Calculated properties

1. Cu2NiO2 (C2/c, #15): r2SCAN shear modulus 23 GPa, Young's modulus 64 GPa
2. CuHgS2 (I-42d): HSE06 theoretical band gap 0.00 eV
3. MgBeSi2As4 (I-4, #82): r2SCANh volume 21.0 Å³/atom
4. calcium bismuthide (P-3m1, #164): r2SCAN+rVV10 volume 35.0 Å³/atom
5. Y5Al2O2 (Imma, #74): phonons alone in r2SCAN, at 300 K mean free path of electrons at 300 K in r2SCAN, with any correction for spin-orbit coupling 3.0 nm, phonon-limited resistivity at 300 K 124.19 μΩ cm
6. Nb3C (Immm, #71): r2SCAN formation energy -0.11 eV/atom
7. Ti3NiAl2O (Fd-3m): r2SCAN density 4.99 g/cm³, energy above competing phases -45 meV/atom, cohesive energy 5.36 eV/atom, states at Fermi level 0.52 per eV per atom
8. TiMo7 (P4/mmm, #123): r2SCAN resistivity at 300 K of a square wire 8 nm wide in r2SCAN 16.6 μΩ cm
9. SmZnPO (R-3m, #166): HSE06 (remark: 4f levels left out) theoretical band gap 2.03 eV
10. EuCu3O4 (Pm-3n, #223): Boltzmann equation in r2SCAN+U (remark: without scattering by electrons or spins; metallic, and in good metals electrons carry most of the heat; the lattice part leaves out scattering by electrons, so may be too high) ratio of the best direction's lattice thermal conductivity to the worst's at 300 K by the Boltzmann equation in r2SCAN+U 1.00, lattice thermal conductivity in its worst direction at 300 K by the Boltzmann equation in r2SCAN+U 5.33 W/(m K), mean lattice thermal conductivity at 300 K by the Boltzmann equation in r2SCAN+U 5.33 W/(m K)
11. In10SnS14(0 1 0) slab (Pm, #6): r2SCAN surface energy 0.66 J/m2
12. Fe4Ge3As (Pm), (101) surface: r2SCAN surface energy 1.25 J/m2
13. D023 HfAl3 (I4/mmm): rev-vdW-DF2 formation energy -0.41 eV/atom [lab value: formation enthalpy = -148 kJ/mol (give or take 0.021, at 300 K, by direct drop calorimetry)]
14. SrSbO2Cl (Cmcm, #63): perturbation theory (r2SCAN) electronic permittivity, as AMSET was given it 3.9
15. Ga3AlN4 (Pm, #6): HSE06 theoretical band gap 3.73 eV [lab value: Al0.25Ga0.75N (alloy, amorphous): optical gap = 4.1 eV (film, from transmission cutoff near 300 nm, UV-visible transmission)]
16. Ni2ScO4 (I41/a), (211) surface: r2SCAN surface energy 1.49 J/m2